B3LYP run on USi3 (Pm-3m) finished: average volume per atom = 17.4 Å³ per atom; vs measured: volume = 16.44 Å³/atom (diffraction)